Computed values

compound & symmetry & case & method & remark & result & experimental value \\
\hline
Ta2O5 & Pbam & sheared by +2.4% between the [100] and [010] axes & HSE06@PBE & - & theoretical minimum direct band gap 4.813 eV & unstrained Ta2O5 (Amm2): band gap = 4.0 eV (powder, diffuse reflectance) \\
ZrTiS4 & P-6m2 & - & LDA & doubtful & density of states within about 0.2 eV of the Fermi energy 0.357 states/eV per atom & - \\
LuNi2B2C & I4/mmm & - & PBE & - & density of states within about 0.2 eV of the Fermi energy 0.488 states/eV per atom & - \\
Cs3PBr6 & Fm-3m & - & PBE & - & cell parameter a 11.99 Å; volumetric mass density 3.504 g/cc; average nearest-neighbor distance ⟨d_NN⟩ 3.007 Å & - \\
Ni5Si3 & Cmmm & - & MACE-MPA-0 (machine-learned potential) & - & formation energy from the elements -0.49 eV/atom & - \\
ordered Mg0.2Zn0.8O & P6_3mc & - & PBEsol & - & electron effective mass 0.18 m_0 & - \\
rutile SnO2 & - & -2% biaxial strain parallel to (001) & PBE & doubtful & strain energy E_s 8.994 meV/atom & - \\
InB4P5 & Cm & - & PET-OMAD-S (machine-learned potential) & - & volume 13.6 Å³/atom & - \\
antifluorite Na2Se & Fm-3m & - & PBE & - & theoretical minimum direct band gap 2.099 eV & - \\
AuMn & Pm-3m & - & WC & not the ground state & density of states within about 0.2 eV of the Fermi energy 0.598 states/eV per atom; ⟨v_F⟩ 6.189 10⁵ m/s; electron spin polarization in an energy window around E_F -47.18 %; highest spin moment of any atom 3.878 μB & AuMn (body-centred tetragonal, c/a < 1, P4/mmm): ordered moment = 4.2 μB (for Mn) \\
Al4PAs3 & Amm2 & +1.5% biaxial strain in the (001) plane & PET-OMat-S+D3(BJ) (machine-learned potential) & - & strain energy E_s 3.324 meV/atom; average in-plane stress (tensile positive) 1.585 GPa & - \\
In2Ga2SSe3 & P3m1 & -3% biaxial strain parallel to (0001) & PBE+D3(BJ) & - & harmonic average of the effective mass of holes over crystal directions 0.434 m_0; strain energy E_s 15.22 meV/atom; average in-plane stress (tensile positive) -3.175 GPa & - \\
La2FeBiO6 & R-3 & - & r²SCANh & not the ground state & net magnetization 0.50 μB per atom & - \\
Ga2Al2PSb3 & Pm & - & PBEsol & - & softest optical mode frequency at q = 0 (negative if unstable) 38.14 cm-1 & - \\
PbGeCTe & - & sheet, in-plane ε_xx = ε_yy = -2% & rSCAN & - & strain energy E_s 16.33 meV/atom; avg. in-plane σ_2D (tension > 0) -5.605 N/m & - \\
cubic Cs3Sb & - & - & PBE+rVV10L & - & theoretical bandgap energy 0.57 eV & band gap = 1.6 eV (DO3) \\
ordered W0.25Mo0.75N & P3m1 & ordered P3m1 structure with 12% unlike-atom pairs & r2SCAN & - & density of states within about 0.4 eV of the Fermi energy 0.371 states/eV per atom; total-energy difference E − E(ordered P-6m2) -25.21 meV/atom & - \\
Sc6Y2CN & Fm-3m & - & PET-OMat-S (machine-learned potential) & - & bulk elastic modulus 71 GPa & - \\
rock-salt CeN & - & - & TPSS & - & volume 15.9 Å³/atom & volume = 15.73 Å³/atom (diffraction) \\
In2Ga2AlP5 & R3m & at 1.5 GPa & PBE & - & electron effective mass 0.10 m_0 & - \\
MnTe & Cmcm & - & PBEsol & - & cell parameter a 3.927 Å; b 7.351 Å; c-axis lattice parameter 5.887 Å; volumetric mass density 7.134 g/cc; average nearest-neighbor distance ⟨d_NN⟩ 2.752 Å & MnTe (hexagonal, P63/mmc): density = 6 g/cm³ (298 K) \\
CuAu-type In0.5Ga0.5As & - & -1.5% [110] uniaxial strain & PET-MAD-S 1.6 (machine-learned potential) & without LO-TO splitting & highest-frequency Γ mode without LO–TO splitting 240 cm-1 & - \\
ZrMnAl & Amm2 & - & PBE & - & formation energy from the elements -0.35 eV/atom & - \\
PtNi & P4/nmm & - & PBEsol & - & net magnetization 0.46 μB per atom & Ni0.5Pt0.5 (alloy, Fm-3m): saturation moment per atom = 0.22 μB (average moment per atom) \\
RuIrO4 & P2_1/c & -3% biaxial strain parallel to (001) & r2SCAN & - & longest O–neighbour distance in the first coordination sphere 1.999 Å; (001) out-of-plane strain 2.881 % & - \\
Li2ZrWO6 & R3 & - & PET-OMat-S (machine-learned potential) & - & softest optical mode frequency at q = 0 (negative if unstable) 156.3 cm-1 & - \\
AuAg3In2 & P-6m2 & +2.4% biaxial strain parallel to (0001) & PBEsol & - & (0001) out-of-plane strain -1.262 % & - \\
Al4TeSe2S & - & sheet, in-plane ε_xx = ε_yy = +6% & PBE+D3(BJ) & doubtful & conduction band minimum below the vacuum level 4.16 eV & - \\
FeNi & R-3m & - & PBEsol & - & density of states within about 0.2 eV of the Fermi energy 0.890 states/eV per atom; ⟨v_F⟩ 3.521 10⁵ m/s; electron spin polarization in an energy window around E_F -49.11 %; highest spin moment of any atom 2.431 μB & Fe0.5Ni0.5 (alloy, Fm-3m): ordered moment = 2.6 μB (for Fe, neutron diffraction and magnetometry) \\
ordered InTe0.5Se0.5 & - & sheet, in-plane ε_xx = ε_yy = +2% & LDA & - & conduction band minimum below the vacuum level 4.21 eV & - \\
Bi2FeAlO6 & P4/mmm & - & PBE & - & volume 11.1 Å³/atom & - \\
VReIrPt & Pmm2 & -1.5% biaxial strain parallel to (001) & PBE & - & volume 14.1 Å³/atom & - \\